{"formula": "NiSi", "sg": "Pmmn", "case": "+1.2% uniaxial strain along [010]", "xc": "GGA-PBEsol", "remark": "without LO-TO splitting", "highest optical phonon frequency at Γ [cm⁻¹]": 414, "observed": "NiSi (Pnma): highest zone-centre phonon 398 cm⁻¹ (film, Raman scattering at room temperature)"}
{"formula": "Pt₇Ni", "sg": "P2/m, no. 10", "case": "(001) biaxial strain, ε = +2%", "xc": "MACE-MPA-0 (machine-learned potential)", "strain energy per atom [meV/atom]": 11.26, "⟨σ∥⟩ (tension positive) [GPa]": 5.570}
{"formula": "SrCeH₆", "sg": "R-3m, no. 166", "xc": "GGA-PBEsol", "remark": "doubtful", "DOS within ~0.2 eV of EF [states/eV per atom]": 0.339, "near-EF spin polarization [%]": 58.07}
{"formula": "PbZrBr₆", "case": "sheet, -1.5% in-plane biaxial strain", "xc": "rSCAN", "electron affinity (EA) [eV]": 4.27}
{"formula": "rock-salt NbC", "sg": "Fm-3m", "xc": "vdW-DF-cx", "remark": "without LO-TO splitting", "highest optical phonon frequency at Γ [cm⁻¹]": 545, "observed": "zone-centre TO phonon 17 THz (zone-centre optical mode, TO and LO not distinguished)"}
{"formula": "CuMnAs2O7", "sg": "C2", "xc": "PBE+U", "ΔEf [eV atom⁻¹]": -1.61}
{"formula": "YSc₂InN₄", "sg": "I4/mmm, no. 139", "case": "ε_[100] = +1.5%, uniaxial", "xc": "GGA-PBEsol", "cell volume per atom [A^3/atom]": 12.5}
{"formula": "Hf₅CN₄", "sg": "R-3m, no. 166", "case": "ε_[1-100] = +0.75%, uniaxial", "xc": "PET-MAD-S 1.6 (machine-learned potential)", "cell volume per atom [A^3/atom]": 11.9}
{"formula": "Hg₃Zn₃STe₅", "sg": "P3m1, no. 156", "xc": "r²SCAN", "ΔEf [eV atom⁻¹]": -0.34}
{"formula": "NaInBr4", "sg": "P3m1", "case": "-1.5% uniaxial strain along [11-20]", "xc": "LDA (VWN)", "remark": "doubtful: the gap is so narrow that the bands may be crossed or inverted", "calculated direct gap Eg,dir [eV]": 0.035}
{"formula": "Ba2ZrPbO6", "sg": "P4/mmm", "xc": "GGA-PBE", "lattice constant a [Å]": 6.033, "lattice parameter c [Å]": 4.288, "mass density [g cm⁻³]": 7.119, "mean distance to the closest neighbouring atom [Å]": 2.289}
{"formula": "MoReSe4", "sg": "P-6m2", "case": "at 3 GPa", "xc": "rev-vdW-DF2", "lattice constant a [Å]": 3.250, "lattice parameter c [Å]": 12.53, "mass density [g cm⁻³]": 8.661, "mean distance to the closest neighbouring atom [Å]": 2.528, "shortest Se–X distance (X in the first shell) [Å]": 2.527, "longest Se bond length in the first coordination shell [Å]": 2.530}